Zr3VO (space group Cmcm, #63), FM ordering / DFT (r2SCAN) / lattice constant a 3.302 Å / unit-cell parameter b 11.74 Å / lattice parameter c 8.920 Å / volumetric mass density 6.542 g cm⁻³ / mean distance to the closest neighbouring atom 2.415 Å
CrCo (space group Pnma, #62), at a pressure of 10 GPa / DFT (r2SCAN) / lattice constant a 4.246 Å / unit-cell parameter b 3.915 Å / lattice parameter c 4.910 Å / volumetric mass density 9.028 g cm⁻³ / mean distance to the closest neighbouring atom 2.390 Å / min. Cr–1NN distance 2.390 Å
InGa5Te3Se3 (space group Cm, #8), at a pressure of 1 GPa / r2SCAN+D3(BJ) / lattice constant a 16.73 Å / unit-cell parameter b 3.946 Å / lattice parameter c 10.18 Å / volumetric mass density 5.479 g cm⁻³ / mean distance to the closest neighbouring atom 2.503 Å / min. Te–1NN distance 2.625 Å
C24H16 (space group P21, #4), at a pressure of 8 GPa / rVV10 / lattice constant a 5.747 Å / unit-cell parameter b 6.234 Å / lattice parameter c 16.11 Å / volumetric mass density 1.758 g cm⁻³ / mean distance to the closest neighbouring atom 1.146 Å / min. H–1NN distance 1.078 Å; vs expt.: C24H16 (P21): a = 6.157, b = 7.252, c = 16.757 Å (single crystal, single-crystal X-ray diffraction, on the paper's own axes)
Sc4BiS3 (space group I4/mmm, #139), uniaxial strain ∥ [110]: +2% / DFT (r2SCAN) / lattice constant a 5.510 Å / lattice parameter c 10.82 Å / volumetric mass density 4.903 g cm⁻³ / mean distance to the closest neighbouring atom 2.638 Å / min. Bi–1NN distance 2.755 Å / d_max from Bi to its first coordination shell 2.904 Å
Mn3CoNi12 (space group P4/mmm) / DFT (r2SCAN) / lattice constant a 3.534 Å / lattice parameter c 14.17 Å / volumetric mass density 8.709 g cm⁻³ / mean distance to the closest neighbouring atom 2.483 Å
Ru4FeAl3 (space group P4/mmm) / DFT (PBEsol) / lattice constant a 4.176 Å / lattice parameter c 5.940 Å / volumetric mass density 8.672 g cm⁻³ / mean distance to the closest neighbouring atom 2.555 Å / min. Ru–1NN distance 2.547 Å / d_max from Ru to its first coordination shell 3.024 Å
Y2W (space group I4/mmm, #139), at a pressure of 4 GPa / DFT (r2SCAN) / lattice constant a 3.296 Å / lattice parameter c 13.70 Å / volumetric mass density 8.075 g cm⁻³ / mean distance to the closest neighbouring atom 2.986 Å / min. Y–1NN distance 2.986 Å / d_max from Y to its first coordination shell 2.986 Å
Al4ZrGeS10 (space group Amm2, #38), -1% isotropic strain within the (100) plane / DFT (r2SCAN) / lattice constant a 11.80 Å / unit-cell parameter b 4.727 Å / lattice parameter c 11.72 Å / volumetric mass density 3.007 g cm⁻³ / mean distance to the closest neighbouring atom 2.362 Å / min. Ge–1NN distance 2.262 Å
YPdAl5 (space group P4/mmm) / DFT (r2SCAN) / lattice constant a 4.305 Å / lattice parameter c 6.876 Å / volumetric mass density 4.302 g cm⁻³ / mean distance to the closest neighbouring atom 2.677 Å / min. Y–1NN distance 2.978 Å / d_max from Y to its first coordination shell 3.044 Å
BaTa4C6 (space group P4/mmm, #123), uniaxial strain ∥ [110]: +2% / DFT (r2SCAN) / lattice constant a 4.282 Å / lattice parameter c 9.117 Å / volumetric mass density 9.275 g cm⁻³ / mean distance to the closest neighbouring atom 2.185 Å / min. Ba–1NN distance 2.971 Å / d_max from Ba to its first coordination shell 3.226 Å
MoRu3 (space group Pmm2, #25), uniaxial strain ∥ [010]: +1% / DFT (r2SCAN) / lattice constant a 2.743 Å / unit-cell parameter b 4.375 Å / lattice parameter c 4.705 Å / volumetric mass density 11.74 g cm⁻³ / mean distance to the closest neighbouring atom 2.687 Å / min. Ru–1NN distance 2.681 Å
Ge4SiC (space group P3m1, #156), at a pressure of 10 GPa / DFT (r2SCAN) / lattice constant a 3.588 Å / lattice parameter c 9.063 Å / volumetric mass density 5.432 g cm⁻³ / mean distance to the closest neighbouring atom 2.158 Å / min. Si–1NN distance 2.127 Å / d_max from Si to its first coordination shell 2.311 Å
SbSe2 (space group C2/m, #12), +1% isotropic strain within the (001) plane / HSE06+D3 / lattice constant a 16.37 Å / unit-cell parameter b 4.087 Å / lattice parameter c 12.28 Å / volumetric mass density 5.590 g cm⁻³ / mean distance to the closest neighbouring atom 2.505 Å / min. Se–1NN distance 2.355 Å
AgF2 (space group Cmce, #64) / r2SCAN+D3(BJ) / lattice constant a 5.682 Å / unit-cell parameter b 5.621 Å / lattice parameter c 5.193 Å / volumetric mass density 5.840 g cm⁻³ / mean distance to the closest neighbouring atom 2.082 Å / min. Ag–1NN distance 2.082 Å; vs expt.: AgF2 (Pbca): density 5.942 g/cm³ (293 K)
C2GeSi (space group R3m), -3% biaxial strain in the (0001) plane / r2SCAN+rVV10 / lattice constant a 2.808 Å / lattice parameter c 39.78 Å / volumetric mass density 4.574 g cm⁻³ / mean distance to the closest neighbouring atom 1.830 Å / min. Si–1NN distance 1.782 Å / d_max from Si to its first coordination shell 1.833 Å
Sr2CuN2O8 (space group C2/m, #12) / hybrid DFT (HSE06) / lattice constant a 11.43 Å / unit-cell parameter b 4.805 Å / lattice parameter c 6.300 Å / volumetric mass density 3.897 g cm⁻³ / mean distance to the closest neighbouring atom 1.593 Å / conventional-cell β 103.4 °
orthorhombic TiNiSi (space group Pnma) / DFT (r2SCAN) / lattice constant a 6.131 Å / unit-cell parameter b 3.643 Å / lattice parameter c 6.970 Å / volumetric mass density 5.745 g cm⁻³ / mean distance to the closest neighbouring atom 2.385 Å / min. Ti–1NN distance 2.574 Å; vs expt.: a = 6.139 Å (powder, Guinier X-ray diffraction, on the paper's own axes)
Sr4MgZnSb4 (space group Cm, #8), -1.5% isotropic strain within the (001) plane / DFT (r2SCAN) / lattice constant a 17.47 Å / unit-cell parameter b 4.649 Å / lattice parameter c 8.120 Å / volumetric mass density 4.672 g cm⁻³ / mean distance to the closest neighbouring atom 3.000 Å / min. Sb–1NN distance 2.748 Å
HfZr2Ti2O10 (space group R3m), at 5 GPa / DFT (r2SCAN) / lattice constant a 3.518 Å / lattice parameter c 42.21 Å / volumetric mass density 6.791 g cm⁻³ / mean distance to the closest neighbouring atom 2.087 Å / min. Ti–1NN distance 1.955 Å / d_max from Ti to its first coordination shell 2.122 Å
CdAl4As2P2S (space group Pm, #6), +0.75% isotropic strain within the (001) plane / hybrid DFT (HSE06) / lattice constant a 6.916 Å / unit-cell parameter b 3.994 Å / lattice parameter c 16.44 Å / volumetric mass density 3.429 g cm⁻³ / mean distance to the closest neighbouring atom 2.397 Å / min. As–1NN distance 2.449 Å
Nb2MoSe4Te2 (space group P3m1, #156) / r2SCAN+rVV10 / lattice constant a 3.489 Å / lattice parameter c 20.66 Å / volumetric mass density 6.505 g cm⁻³ / mean distance to the closest neighbouring atom 2.643 Å
Ti3Si4C7 (space group R3m, #160), +0.8% isotropic strain within the (0001) plane / DFT (r2SCAN) / lattice constant a 3.191 Å / lattice parameter c 55.47 Å / volumetric mass density 3.464 g cm⁻³ / mean distance to the closest neighbouring atom 1.931 Å / min. C–1NN distance 1.883 Å / d_max from C to its first coordination shell 2.085 Å
Zr2CrMnCo2 (space group Cmcm, #63), -1.5% isotropic strain within the (100) plane / DFT (PBEsol) (remark: doubtful) / lattice constant a 5.058 Å / unit-cell parameter b 8.357 Å / lattice parameter c 7.667 Å / volumetric mass density 8.346 g cm⁻³ / mean distance to the closest neighbouring atom 2.512 Å / min. Cr–1NN distance 2.347 Å
In3Ga2AsSb4 (space group R3m, #160), -0.5% isotropic strain within the (0001) plane / DFT (r2SCAN) / lattice constant a 4.432 Å / lattice parameter c 54.81 Å / volumetric mass density 5.587 g cm⁻³ / mean distance to the closest neighbouring atom 2.663 Å / min. As–1NN distance 2.462 Å / d_max from As to its first coordination shell 2.691 Å
ScGe3BiTe6 (space group R3m, #160), at a pressure of 4 GPa / r2SCAN+rVV10 / lattice constant a 4.081 Å / lattice parameter c 61.75 Å / volumetric mass density 6.923 g cm⁻³ / mean distance to the closest neighbouring atom 2.832 Å / min. Ge–1NN distance 2.743 Å / d_max from Ge to its first coordination shell 2.776 Å
YLuCr2O8 (space group I-4m2), spins ferromagnetic / DFT (r2SCAN) / lattice constant a 7.079 Å / lattice parameter c 6.225 Å / volumetric mass density 5.278 g cm⁻³ / mean distance to the closest neighbouring atom 1.801 Å
ordered Ta0.25Nb0.75N (space group P21/m, #11), at a pressure of 3 GPa / DFT (PBEsol) / lattice constant a 6.199 Å / unit-cell parameter b 4.342 Å / lattice parameter c 6.945 Å / volumetric mass density 10.24 g cm⁻³ / mean distance to the closest neighbouring atom 2.131 Å
BiO2 (space group C2/c, #15) / hybrid DFT (HSE06) / lattice constant a 12.38 Å / unit-cell parameter b 5.129 Å / lattice parameter c 5.656 Å / volumetric mass density 9.265 g cm⁻³ / mean distance to the closest neighbouring atom 2.097 Å / conventional-cell β 105.9 °; vs expt.: a = 12.367, b = 5.118, c = 5.567 Å (powder diffraction, on the paper's own axes)
VMo8 (space group I4/mmm, #139) / DFT (r2SCAN) / lattice constant a 9.393 Å / lattice parameter c 3.134 Å / volumetric mass density 9.833 g cm⁻³ / mean distance to the closest neighbouring atom 2.701 Å / min. V–1NN distance 2.698 Å / d_max from V to its first coordination shell 2.698 Å
HgInGa4Se8 (space group P-42m, #111), +0.5% isotropic strain within the (001) plane / DFT (r2SCAN) / lattice constant a 5.656 Å / lattice parameter c 11.73 Å / volumetric mass density 5.427 g cm⁻³ / mean distance to the closest neighbouring atom 2.492 Å / min. Se–1NN distance 2.450 Å / d_max from Se to its first coordination shell 2.680 Å
BaIrGe (space group P4/nmm, #129) / DFT (r2SCAN) / lattice constant a 4.205 Å / lattice parameter c 9.996 Å / volumetric mass density 7.557 g cm⁻³ / mean distance to the closest neighbouring atom 2.766 Å